DFT (PBEsol) run on FeSi-type PdAl, +0.75% shear strain between [110] and [001] (remark: without LO-TO splitting) finished: top zone-centre optical mode = 345 cm-1
DFT (r2SCAN) run on LaCu2BiO2S2 (P4mm) (remark: without LO-TO splitting) finished: top zone-centre optical mode = 457 cm-1
SevenNet-0 (machine-learned potential) run on Tb2O2S (P-3m1) (remark: without LO-TO splitting) finished: top zone-centre optical mode = 445 cm-1
hybrid DFT (HSE06) run on Ba2ZnO3 (barium zinc oxide) (Pnma), on the lattice of Sr2ZnO3 (remark: without LO-TO splitting) finished: top zone-centre optical mode = 565 cm-1
hybrid DFT (HSE06) run on InVO4 (indium vanadium oxide) (I4_1/a), on the lattice of ScVO4 (remark: without LO-TO splitting) finished: top zone-centre optical mode = 890 cm-1; vs experiment: unstrained InVO4 (Cmcm): highest zone-centre phonon 918 cm⁻¹ (Raman)
DFT (PBEsol) run on Cd3HgSb4As4 (R3m), +1.5% biaxial strain in the (0001) plane (remark: without LO-TO splitting) finished: top zone-centre optical mode = 163 cm-1
DFT (PBEsol) run on Ta3Nb3As3Sb2P (C2) (remark: without LO-TO splitting) finished: top zone-centre optical mode = 360 cm-1
CAM-B3LYP run on SrCaMgS3 (strontium calcium magnesium sulfide) (C2/c) (remark: without LO-TO splitting) finished: top zone-centre optical mode = 303 cm-1
hybrid DFT (HSE06) run on SrAc2S2H4 (I4/mmm) (remark: without LO-TO splitting) finished: top zone-centre optical mode = 1037 cm-1
DFT (r2SCAN) run on CsMg2Cd2As3 (cesium magnesium cadmium arsenide) (P4mm) (remark: without LO-TO splitting) finished: top zone-centre optical mode = 301 cm-1
r2SCAN+D3(BJ) run on Ag2InBS4 (I-4), +2% biaxial strain in the (001) plane (remark: without LO-TO splitting) finished: top zone-centre optical mode = 604 cm-1
hybrid DFT (HSE06) run on V5Pd intermetallic (Cmmm), -2.25% uniaxial strain along [001], other dimensions held (remark: without LO-TO splitting) finished: top zone-centre optical mode = 315 cm-1
DFT (PBEsol) run on Ru2InSn intermetallic (P4/mmm) (remark: without LO-TO splitting) finished: top zone-centre optical mode = 230 cm-1
MACE-MPA-0 (machine-learned potential) run on Zn4Si (zinc silicide) (I4/m) (remark: without LO-TO splitting) finished: top zone-centre optical mode = 149 cm-1
hybrid DFT (HSE06) run on ZnSiSe3 (R-3) (remark: without LO-TO splitting) finished: top zone-centre optical mode = 429 cm-1
PET-OMAD-S (machine-learned potential) run on Ag2HgSnS2Se2 (Fmm2), +2.4% biaxial strain in the (001) plane (remark: without LO-TO splitting) finished: top zone-centre optical mode = 297 cm-1
DFT (r2SCAN) run on CuAuCdSnTe4 (I-4) (remark: without LO-TO splitting) finished: top zone-centre optical mode = 180 cm-1
hybrid DFT (HSE06) run on CsF2 (I4/mmm), +5.4% shear strain between [110] and [001] (remark: doubtful: the cell may not be fully relaxed; without LO-TO splitting) finished: top zone-centre optical mode = 305 cm-1
PET-OMAD-S (machine-learned potential) run on V3MoN4 (vanadium molybdenum nitride) (P-6m2) (remark: without LO-TO splitting) finished: top zone-centre optical mode = 675 cm-1
PET-OMat-S (machine-learned potential) run on In2Al2NSb3 (Pmm2) (remark: without LO-TO splitting) finished: top zone-centre optical mode = 350 cm-1
Stillinger-Weber (force field) run on CdHg2ZnS4 (cadmium mercury zinc sulfide) (Cm), -1.5% uniaxial strain along [100], other dimensions held (remark: without LO-TO splitting) finished: top zone-centre optical mode = 434 cm-1
hybrid DFT (HSE06) run on LaBiCu2O2Te2 (P4mm), on the lattice of LaYCu2O2Te2 (remark: without LO-TO splitting) finished: top zone-centre optical mode = 414 cm-1
DFT (r2SCAN) run on Cu2SiO4 (I-42d), +0.8% biaxial strain in the (001) plane (remark: without LO-TO splitting) finished: top zone-centre optical mode = 898 cm-1
HISS run on SrCaAuAg intermetallic (F-43m) (remark: without LO-TO splitting) finished: top zone-centre optical mode = 163 cm-1